cubic Zn₂CuZr (space group F-43m)
functional: PET-OMAD-S (machine-learned potential)
polycrystalline shear modulus in the Voigt-Reuss-Hill approximation: 36.17 GPa
Young's modulus (Voigt–Reuss–Hill average): 98.31 GPa
elastic stiffness constant C11: 147.6 GPa
elastic stiffness constant C12: 100.3 GPa
elastic stiffness constant C44: 48.14 GPa
νH: 0.359

hexagonal CoNbGe (space group P6₃mc)
functional: SevenNet-l3i5 (machine-learned potential)
elastic stiffness constant C44: 72.09 GPa
νH: 0.340
speed of sound (longitudinal, polycrystalline): 5.582 km/s
transverse sound velocity vt of the polycrystalline aggregate: 2.747 km/s
Debye temperature ΘD from the average sound velocity: 375.8 K

cubic Al₂CuRu (space group Fm-3m)
functional: WC
near-Fermi-level density of states (DOS, window half-width ≈ 0.2 eV): 0.406 states/eV per atom
average electron speed at the Fermi level: 6.857 10⁵ m/s

SrOs2O6 (space group P-31m), +1% biaxial strain in the (0001) plane
functional: HSE06 hybrid DFT
E(ε) − E(0): 2.556 meV atom⁻¹
avg. in-plane stress (+ = tension): 2.924 GPa

orthorhombic ordered AlAs₀.₆Sb₀.₄ (space group Imm2)
functional: r2SCAN meta-GGA
volume per atom: 25.4 Å³/atom

monoclinic GaAlCuS₃Br (space group Cm), +3% shear strain between [001] and [010]
functional: HSE06 hybrid DFT
calculated smallest valence-to-conduction band gap at the same k-point: 2.485 eV

tetragonal Zn₂La₂PSbO₂ (space group P4mm), +3% uniaxial strain along [100]
functional: PET-OMAD-S (machine-learned potential)
volume per atom: 19.1 Å³/atom

triclinic BiMgSbF₁₂ (space group P1), +1.5% biaxial strain in the (001) plane
functional: r2SCAN+D3(BJ)
softest optical mode frequency at q = 0 (negative if unstable): 72.13 cm^-1

tetragonal Ga₂CuAgSe₄ (space group I-4), at 4 GPa
functional: PBE0-1/3
calculated smallest valence-to-conduction band gap at the same k-point: 2.866 eV

monoclinic ZnCuIr₂ (space group C2/m)
functional: DFT (PBEsol)
remark: without LO-TO splitting
maximum zone-center phonon frequency (no LO-TO splitting): 254 cm^-1

thortveitite-type In₂Si₂O₇
functional: SevenNet-l3i5 (machine-learned potential)
volume per atom: 12.4 Å³/atom
expt.: volume = 11.89 Å³/atom (300 K, diffraction)

orthorhombic SrRa₃S₄ (space group Cmmm)
functional: DFT (PBEsol)
remark: doubtful
electron band mass: 0.45 m0